DFT results

When Mg3Ir (#194) is calculated with DFT-r2SCAN, the DOS near EF (about ±0.2 eV) is 0.303 states/eV per atom.

We ran PBE+D3 on Na6CdBr8 (Fm-3m) and found that its effective mass of electrons is 0.43 m_e.

We ran MACE-MPA-0 (machine-learned potential) on ordered In0.25Ga0.5Al0.25P (#6) (-2% uniaxial strain along [001]) and found that its mean atomic volume is 22.1 Å³/atom.

We ran GFN1-xTB (tight binding) on Pt (-1% biaxial strain in the (001) plane) and found that its mean atomic volume is 17.3 Å³/atom. As measured, unstrained Pt (Fm-3m) has a volume of 15.09 Å³/atom (diffraction).

When BaSrTi2O6 (Fm-3m) is calculated with DFT-PBEsol, the mean atomic volume is 12.3 Å³/atom.

When Ba2Sn (Pnma) (+4.5% uniaxial strain along [001]) is calculated with MACE-MPA-0 (machine-learned potential), the mean atomic volume is 44.0 Å³/atom.

When InS (#160) is calculated with DFT (LDA), the mean atomic volume is 25.0 Å³/atom. In experiments on InS (Pnnm), the volume is 23.29 Å³/atom (diffraction).

When In5Au2Sb7 (#160) is calculated with LAK, the DOS near EF (about ±0.4 eV) is 0.262 states/eV per atom.

We ran PET-OMAD-S+D3(BJ) (machine-learned potential) on Ga2AlAs3 (#44) and found that its softest optical mode frequency at q = 0 (negative if unstable) is 69.23 cm⁻¹.

When ordered AlTe0.5Se0.25S0.25 (#156) (+3% biaxial strain in the (0001) plane) is calculated with r2SCAN+D4, the computed minimum direct band gap is 1.394 eV.

When CdHgTe2 (P3m1) (-1% uniaxial strain along [11-20]) is calculated with DFT-PBEsol, the softest optical mode frequency at q = 0 (negative if unstable) is 22.57 cm⁻¹.

We ran DFT-PBEsol on Y2Sc3Al2N7 (R3m) (+0.5% biaxial strain in the (0001) plane) and found that its cell parameter a is 3.187 Å, its c is 54.13 Å, its ρ is 4.862 g cm⁻³, its mean nearest-neighbour (NN) spacing is 2.225 Å, its minimum distance from Y to its nearest neighbors is 2.342 Å and its longest Y–neighbour distance in the first coordination sphere is 2.349 Å.

We ran MACE-MPA-0 (machine-learned potential) on PdNiIn3 (P3m1) (+1.5% uniaxial strain along [11-20]) and found that its strain energy Es is 1.263 meV/atom and its uniaxial stress (tension positive) is 1.389 GPa.

When ScNbO4 (#115) is calculated with DFT-PBE (remark: doubtful), the effective mass of electrons is 0.62 m_e.

When cubic perovskite PbZrO3 is calculated with SevenNet-l3i5 (machine-learned potential), the mean atomic volume is 14.9 Å³/atom. In the lab, PbZrO3 (Pbam) shows a volume of 14.25 Å³/atom (300 K, diffraction).

When a nanosheet of PbO (+0.75% biaxial strain in its plane) is calculated with DFT-PBE, the electron affinity is 2.07 eV.

When ordered Zr0.75Hf0.25O2 (#115) (+0.75% biaxial strain in the (001) plane) is calculated with MACE-MPA-0 (machine-learned potential), the softest optical mode frequency at q = 0 (negative if unstable) is -40.30 cm⁻¹.

We ran PET-OMat-S (machine-learned potential) on CoPt2NiAl4 (#38) (remark: without LO-TO splitting) and found that its highest Γ-point phonon frequency is 362 cm⁻¹.

We ran DFT-PBEsol on LaCu2PS2 (#139) and found that its heat of formation is -0.46 eV/atom.

We ran DFT-PBEsol on LaAs (#194) (started as wurtzite) and found that its energy relative to the rock-salt phase is 279.1 meV/atom, its Hill-averaged shear modulus GH is 11.97 GPa and its Hill Young's modulus EH is 33.60 GPa.

When Ga3Al3P5As (Pmm2) (-0.5% uniaxial strain along [100]) is calculated with HSE06@PBE, the computed minimum direct band gap is 2.193 eV.

When W2Co2CuAl3 (Pmmm) is calculated with DFT-PBE, the longest W–neighbour distance in the first coordination sphere is 2.752 Å.

When PbCdTe2 (#160) is calculated with PET-OMat-S (machine-learned potential), the mean atomic volume is 41.8 Å³/atom.

We ran DFT (LDA) on β-GaTe (remark: doubtful) and found that its Hill-averaged shear modulus GH is 15.24 GPa, its Hill Young's modulus EH is 37.88 GPa, its elastic stiffness coefficient c11 is 75.64 GPa, its elastic stiffness coefficient c12 is 26.89 GPa, its elastic stiffness coefficient c13 is 13.09 GPa and its elastic stiffness coefficient c33 is 19.14 GPa.

When WC-type NbN (#187) is calculated with DFT-PBE, the elastic stiffness coefficient c33 is 763.1 GPa and the elastic stiffness coefficient c44 is 214.7 GPa.

When theta-Ni2Si is calculated with AM05, the DOS near EF (about ±0.2 eV) is 0.581 states/eV per atom.

When Mg2ZnO3 (#164) (+1% biaxial strain in the (0001) plane) is calculated with BLYP, the effective mass of electrons is 0.33 m_e.

When Ba2RuSnO6 (#123) is calculated with DFT-PBE, the magnetic moment is 0.22 μB per atom.

When Tl3ClBr2 (P-6m2) (-2.4% biaxial strain in the (0001) plane) is calculated with DFT-PBEsol, the effective mass of electrons is 0.27 m_e.

We ran DFT-PBE on rock-salt SrTe (Fm-3m) and found that its effective mass of electrons is 0.35 m_e.

When MnBi (#194) (spins alternating (0001) planes) is calculated with RPBE, the magnetic moment is 0.00 μB per atom. When MnBi (low-temperature phase, P63/mmc) is measured, the saturation moment per atom is 1.98 μB.

When 1T-TiTe2 (P-3m1) is calculated with r2SCAN+rVV10, the softest optical mode frequency at q = 0 (negative if unstable) is 102.8 cm⁻¹.